When rock salt ZnTe in Fm-3m, #225 is calculated with r2SCAN, the cell volume per atom is 23 A^3/atom. When ZnTe (F-43m) is measured, the volume is 28.22 Å³/atom (diffraction).
When a sheet of Sn3V2O8 (+2.4% biaxial strain in its plane) is calculated with PBE, the conduction band minimum below the vacuum level is 3.5 eV.
When tetragonal WSi2 in I4/mmm (-2.4% biaxial strain in the (001) plane) is calculated with PBE, the cell volume per atom is 13 A^3/atom. Experiment gives unstrained WSi2 (I4/mmm) a volume of 13.48 Å³/atom (diffraction).
We ran optB88-vdW on sodium molybdenum oxide (Na2MoO4) in Cmcm, #63 (keeping the Na2CrO4 lattice) and found that its mh* (harmonic average over directions) is 2.047 m_0.
When CdCu2O3 in P3m1 (-1.6% biaxial strain in the (0001) plane) is calculated with PBEsol, the electronic density of states near the Fermi level (within about 0.4 eV) is 0.773 states/eV per atom, the spin polarization near the Fermi level is -5.64 %, the maximum spin magnetic moment on a single atom is 0.130 μ_B, the E(ε) − E(0) is 3.634 meV/atom and the mean biaxial stress (tension positive) is -2.638 GPa.
We ran PBEsol on rutile NbO2 in P4_2/mnm, #136 and found that its bulk modulus B is 254 GPa. When NbO2 (I41/a) is measured, the bulk modulus is 235 GPa.
When a two-dimensional structure of Ge is calculated with r2SCAN (remark: doubtful), the workfunction is 4.9 eV.
When chromium sulfide (Cr2S3) in R-3, #148 (keeping the Cr2Se3 lattice) is calculated with PBEsol, the maximum spin magnetic moment on a single atom is 2.601 μ_B. Measurements on unstrained Cr2S3 (β, R-3) find an ordered moment of 1.72 μB (for Cr, 4.2 K, Cr I site).
When ordered In0.5Ga0.5Sb in P3m1, #156 is calculated with PET-OMat-S (machine-learned potential), the G_Hill is 20.94 GPa, the Young's modulus (Voigt–Reuss–Hill average) is 53.30 GPa, the C11 is 68.30 GPa, the C12 is 27.87 GPa, the C13 is 19.27 GPa and the C33 is 82.86 GPa.
We ran GLLB-SC on ZnN4H8Br2 in C2/m and found that its average electron effective mass is 0.70 m_0.
We ran PET-OMAD-S (machine-learned potential) on TlBi2 in P6/mmm and found that its G_Hill is 9.96 GPa, its Young's modulus (Voigt–Reuss–Hill average) is 27.82 GPa, its C11 is 62.03 GPa, its C12 is 49.13 GPa, its C13 is 24.65 GPa and its C33 is 82.12 GPa.
We ran PBEsol on α-GeTe (ε_[11-20] = +1.5%, uniaxial) and found that its a-axis length is 4.168 Å, its unit-cell edge length c is 10.41 Å, its density ρ is 6.311 g/cm³, its average distance from each atom to its closest neighbor is 2.821 Å, its min. Ge–1NN distance is 2.821 Å and its largest Ge–ligand distance in the first coordination shell is 3.134 Å. Experiment gives unstrained GeTe (rhombohedral, R3m) a = 4.17, c = 10.71 Å. Experiment gives unstrained GeTe (rhombohedral, low-temperature, R3m) a density of 6.2 g/cm³ (experimental density).
When sodium indium iron oxide (Na4InFe3O8) in C2/m, #12 is calculated with PBE+U, the total magnetic moment per atom is 0.3 μB per atom.
When TiHfCN in P4/mmm (+1.5% biaxial strain in the (001) plane) is calculated with optB88-vdW, the electronic density of states near the Fermi level (within about 0.2 eV) is 0.299 states/eV per atom, the ⟨vF⟩ is 6.536 10⁵ m/s, the E(ε) − E(0) is 9.711 meV/atom and the mean biaxial stress (tension positive) is 9.021 GPa.
When 3C-AlN is calculated with LDA, the average ε∞ is 4.570, the zero-frequency electronic refractive index (directional average) is 2.138 and the extraordinary minus ordinary refractive index is 0.000. As measured, it has an electronic permittivity of 4.2 (zinc blende). As measured, AlN (P63mc) has a refractive index of 2.1.
When calcium titanium oxide (CaTi2O5) in Pmmn, #59 is calculated with PBE, the calculated energy gap is 3.0 eV.
When the Ir-Co-Ag compound IrCo2Ag in P4/mmm, #123 is calculated with LDA (VWN), the electronic density of states near the Fermi level (within about 0.2 eV) is 1.450 states/eV per atom, the ⟨vF⟩ is 2.693 10⁵ m/s, the spin polarization near the Fermi level is -59.65 % and the maximum spin magnetic moment on a single atom is 1.834 μ_B.
When strontium iron tantalum oxide (Sr2FeTaO6) in P4/mmm, #123 (ε_[100] = +0.5%, uniaxial) is calculated with r2SCAN, the electronic density of states near the Fermi level (within about 0.2 eV) is 0.142 states/eV per atom, the spin polarization near the Fermi level is -66.92 %, the maximum spin magnetic moment on a single atom is 3.997 μ_B, the E(ε) − E(0) is 0.254 meV/atom and the uniaxial stress (+ tensile, − compressive) is 1.535 GPa.
We ran vdW-DF-cx on SiPdGe in P4/nmm, #129 and found that its electronic density of states near the Fermi level (within about 0.2 eV) is 0.564 states/eV per atom.
We ran PBE on titanium chromium nitride (Ti2CrN3) in Immm, #71 and found that its density ρ is 5.628 g/cm³, its average distance from each atom to its closest neighbor is 2.080 Å, its a-axis length is 2.986 Å, its cell length b is 4.217 Å, its unit-cell edge length c is 8.891 Å and its mean distance d_avg of the 6 nearest atoms from the Ti site is 2.111 Å.
We ran SevenNet-0 (machine-learned potential) on PdRuGeSi in Pmn2_1, #31 and found that its bulk modulus B is 150 GPa.
We ran PBEsol on the Fe-Ga compound FeGa3 in P4_2/mnm, #136 (+1.2% isotropic strain within the (001) plane) and found that its average electron effective mass is 0.94 m_0.
We ran PBE0@PBE on a two-dimensional structure of ordered MgBr1.5Cl0.5 and found that its calculated smallest valence-to-conduction band gap at the same k-point is 5.521 eV.
When ordered CdSe0.5Te0.5 in R-3m, #166 (keeping the Sn2SeTe lattice) is calculated with LDA, the electronic density of states near the Fermi level (within about 0.2 eV) is 0.414 states/eV per atom and the ⟨vF⟩ is 3.881 10⁵ m/s.
When niobium tungsten oxide (NbWO4) in Cmmm, #65 (ε_[010] = +0.8%, uniaxial) is calculated with PBEsol, the cell volume per atom is 11 A^3/atom.
We ran GW (G0W0@PBE) on hexagonal La2O3 in P-3m1, #164 and found that its calculated energy gap is 5.7 eV. Experimentally, it has a band gap of 5.34 eV (optical spectra).
We ran Stillinger-Weber (force field) on ordered CdS0.5Se0.5 in P3m1, #156 (ε_[0001] = +0.5%, uniaxial) and found that its cell volume per atom is 26 A^3/atom.
We ran SCAN on β-NaS (+3% isotropic strain within the (11-20) plane) and found that its average electron effective mass is 0.50 m_0.
We ran SevenNet-0 (machine-learned potential) on scandium indium gallium oxide (Sc2InGaO6) in Cm, #8 and found that its lowest ω_opt(Γ) (< 0 if imaginary) is 65.50 1/cm.
We ran PET-OMat-S (machine-learned potential) on In6NSb5 in P-4m2, #115 and found that its G_Hill is 18.52 GPa, its Young's modulus (Voigt–Reuss–Hill average) is 48.44 GPa, its C11 is 69.80 GPa, its C12 is 24.65 GPa, its C13 is 33.56 GPa and its C33 is 55.38 GPa.
When CoNiGeSi in Pmmm is calculated with LDA, the electronic density of states near the Fermi level (within about 0.2 eV) is 0.581 states/eV per atom and the ⟨vF⟩ is 4.641 10⁵ m/s.
We ran PBE+D3 on a two-dimensional structure of Sb2Te3 and found that its IP is 5.0 eV.